Calculated properties

| Formula | Space group | Case | lab value | Functional | Result |
|---|---|---|---|---|---|
| monoclinic Sn2HfGeN4 | Cm, #8 | ε_[010] = +3%, uniaxial | - | DFT-HSE06 | calculated smallest direct gap 2.321 eV |
| tetragonal Ca4AsTe2Cl | I4/mmm, #139 | with the lattice vectors of Ca4SbTe2Cl | - | DFT-r2SCAN | calculated smallest direct gap 1.944 eV |
| anti-K2NiF4-type Ca4Bi2O | - | - | - | DFT-HSE06 | calculated smallest direct gap 1.792 eV |
| orthorhombic In2AlP3 | Imm2, #44 | - | - | TASK | calculated smallest direct gap 2.609 eV |
| cubic KNa2P | Fm-3m, #225 | - | - | B3PW91 | calculated smallest direct gap 2.269 eV |
| Ge3Si5 | P-4m2 | +3.6% biaxial strain in the (110) plane, other dimensions held | - | TASK | calculated smallest direct gap 1.185 eV |
| Bi4Se3O4 | Amm2 | - | - | DFT-HSE06 | calculated smallest direct gap 1.604 eV |
| hexagonal lanthanum sesquioxide | P-3m1, #164 | ε_[11-20] = -3%, uniaxial | La2O3 (C-form, Ia-3): optical gap 5.6 eV (film, onset of strong absorption, UV absorption edge) | optB88-vdW | calculated smallest direct gap 3.991 eV |
| rhombohedral CdB2SiO6 | R-3, #148 | with the lattice vectors of CdB2GeO6 | - | B1WC | calculated smallest direct gap 5.510 eV |
| cubic LiAgSe | F-43m, #216 | - | - | SCAN0 | calculated smallest direct gap 1.749 eV |
| tetragonal MgCd2Sn2Te5 | I-4m2, #119 | - | - | r²SCAN+SOC | calculated smallest direct gap 0.777 eV |
| rhombohedral SrMgC2O6 | R-3, #148 | (0001) in-plane biaxial strain of +2%, no out-of-plane cell relaxation | - | DFT-HSE06 | calculated smallest direct gap 7.199 eV |
| orthorhombic ScAlN2 | Pmn21, #31 | - | - | DFT-HSE06 | calculated smallest direct gap 3.820 eV |
| Pb4Se2STe | Cm | -1% uniaxial strain along [001] | - | DFT-PBEsol | calculated smallest direct gap 0.308 eV |
| orthorhombic strontium zincate (SrZnO2) | Cmcm, #63 | with the lattice vectors of BaZnO2 | SrZnO2 (Pnma): band gap 3.95 eV (nanostructure, optical absorption edge) | DD-RSH-CAM | calculated smallest direct gap 4.380 eV |
| orthorhombic CaCu2GeS4 | I222, #23 | - | - | DFT-HSE06 | calculated smallest direct gap 2.569 eV; shear modulus (Hill average) 17.69 GPa; Young's modulus (Hill average) 48.28 GPa; Poisson's ratio (Hill average) 0.365; longitudinal speed of sound in a polycrystal 4.758 km/s; transverse speed of sound in a polycrystal 2.195 km/s |
| rhombohedral indium gallium zinc oxide (InGaZnO4) | R3m, #160 | +0.5% biaxial strain parallel to (10-10) | unstrained InGaZnO4 (R-3m): band gap 3.5 eV (single crystal) | DFT-HSE06 | calculated smallest direct gap 2.910 eV |
| rhombohedral magnesium zirconium trioxide (MgZrO3) | R3c, #161 | - | - | DFT-HSE06 | calculated smallest direct gap 6.523 eV |
| cubic silicon(IV) fluoride (SiF4) | I-43m, #217 | - | - | PBEsol+D3 | calculated smallest direct gap 8.476 eV |
| tetragonal InSb2O4Br | P4/mmm, #123 | - | - | M11 | calculated smallest direct gap 7.153 eV; median energy of the optical transitions 11.54 eV |
| 2H-AuAlO2 | - | - | - | r²SCANh | calculated smallest direct gap 2.695 eV |
| Ca4P2ClI | R-3m | - | - | DFT-HSE06 | calculated smallest direct gap 2.750 eV; hole mass (harmonic mean over directions) 0.706 m_e; shear modulus (Hill average) 21.57 GPa; Young's modulus (Hill average) 53.95 GPa; elastic constant C11 77.18 GPa; elastic constant C12 23.44 GPa |
| rhombohedral LuRbO2 | R-3m, #166 | - | - | DD-RSH-CAM | calculated smallest direct gap 3.284 eV |
| orthorhombic SiSe2 | Ibam | - | - | HSE06+D3(BJ) | calculated smallest direct gap 2.926 eV |
| Al2PSb | R3m | at 4 GPa | - | DFT-HSE06 | calculated smallest direct gap 1.220 eV |
| trigonal Pb2CdS2Se | P-3m1, #164 | at 3 GPa | - | GLLB-SC | calculated smallest direct gap 1.366 eV |
| orthorhombic germanium (Ge) | Cmcm, #63 | - | - | GW (G₀W₀@r²SCAN) | calculated smallest direct gap 0.823 eV |
| wurtzite ZnO | P63mc | +4.5% shear strain between [1-100] and [11-20] | unstrained ZnO (wurtzite, P63mc): band gap 3.37 eV | DFT-r2SCAN | calculated smallest direct gap 1.189 eV |
| Ca4BiTe2Br | I4/mmm | at 1.5 GPa | - | DFT-PBEsol | calculated smallest direct gap 0.807 eV |
| monoclinic Cd2Si2P3As | C2, #5 | - | - | PBEsol0 | calculated smallest direct gap 2.477 eV |
| monoclinic Na2YBiTe4 | P2/m, #10 | -1% biaxial strain parallel to (100) | - | GW (G₀W₀@r²SCAN) | calculated smallest direct gap 2.352 eV |
| cubic TiIrZnAl | F-43m, #216 | - | - | GW (G₀W₀@r²SCAN) | calculated smallest direct gap 1.115 eV |